DFT results

Ba<sub>3</sub>RhAu<sub>2</sub> (Pnma) by r²SCAN → volume 32.4 Å³/atom
Ni<sub>3</sub>Rh<sub>2</sub>Pt<sub>3</sub> (Immm) by r²SCAN → volume 13.4 Å³/atom
CuCo<sub>2</sub>F<sub>6</sub> (P4<sub>2</sub>/mnm) by r2SCAN+U → volume 11.5 Å³/atom
Ba<sub>2</sub>YS<sub>3</sub> (P-3m1) by r2SCAN+rVV10 → volume 27.7 Å³/atom
Pb<sub>2</sub>CdBr<sub>6</sub> (P-3) by r2SCAN+rVV10 → volume 31.2 Å³/atom
Mg<sub>2</sub>AgGa<sub>2</sub> (P4/mbm) by r²SCAN → volume 18.8 Å³/atom
Cs<sub>3</sub>Rb<sub>3</sub>CaCl<sub>8</sub> (R-3m) by r2SCAN+rVV10 → volume 39.1 Å³/atom
Ag<sub>3</sub>Au<sub>6</sub>In (P2<sub>1</sub>/m) by r²SCAN → volume 17.9 Å³/atom
MgRh<sub>2</sub>Sb (P4/mmm) by r²SCAN → volume 15.8 Å³/atom
Mg<sub>5</sub>Pt<sub>3</sub> (I4/mcm) by r²SCAN → volume 17.4 Å³/atom
La4Bi2S9 (Pnma) by r2SCAN+rVV10 → volume 24.6 Å³/atom
C<sub>5</sub>H<sub>2</sub>S<sub>4</sub> (P2<sub>1</sub>2<sub>1</sub>2<sub>1</sub>) by r2SCAN+rVV10 → volume 15.2 Å³/atom [measured: volume 15.96 Å³/atom (294 K, diffraction)]
Sr2Cu4ZnGe3 (P-4m2) by r²SCAN → volume 18.3 Å³/atom
Ti<sub>5</sub>Rh<sub>3</sub> (Im-3m) by r²SCAN → volume 14.9 Å³/atom
K2LaCeTe4 (P2/m) by r2SCAN+rVV10 → volume 38.0 Å³/atom
Ag<sub>2</sub>ZnGa (Imm2) by r²SCAN → volume 16.2 Å³/atom
Y<sub>6</sub>SbTe<sub>5</sub> (C2/m) by r2SCAN+rVV10 → volume 29.1 Å³/atom
ScMg<sub>16</sub>Al<sub>12</sub> (I-43m) by r²SCAN → volume 19.6 Å³/atom
ZrWMoO<sub>8</sub> (zirconium tungstomolybdate) (R3) by r²SCAN → volume 15.0 Å³/atom
Sc<sub>2</sub>MoB<sub>6</sub> (P6/mmm) by r²SCAN → volume 9.3 Å³/atom
Zr<sub>2</sub>TiPtN (P4/mmm) by r²SCAN → volume 16.0 Å³/atom
CaPb<sub>3</sub>Cl<sub>4</sub>F<sub>4</sub> (P4mm) by r²SCAN → volume 19.6 Å³/atom
LiTl2AgS4 (I-4) by r2SCAN+rVV10 → volume 24.3 Å³/atom
NiTa<sub>2</sub>O<sub>6</sub> (nickel tantalate) (Pbcn) by r2SCAN+U → volume 11.2 Å³/atom [measured: NiTa2O6 (P42/mnm): volume 11.33 Å³/atom (diffraction)]
YCoGa (C2/m) by r²SCAN → volume 18.8 Å³/atom
Cr<sub>2</sub>P<sub>5</sub>O<sub>15</sub> (P2/c) by r2SCAN+U → volume 12.3 Å³/atom
TiAuAl (P6<sub>3</sub>/mmc) by r²SCAN → volume 16.4 Å³/atom
TlCuGaF<sub>6</sub> (C2) by r2SCAN+U → volume 16.1 Å³/atom
SnWF<sub>6</sub> (C2/c) by r2SCAN+U → volume 15.7 Å³/atom
Nb<sub>14</sub>SnSb (Cmmm) by r²SCAN → volume 18.4 Å³/atom
Fe<sub>2</sub>CrO<sub>5</sub> (C2/c) by r2SCAN+U → volume 10.1 Å³/atom
SrAlSn (P63/mmc) by r²SCAN → volume 28.8 Å³/atom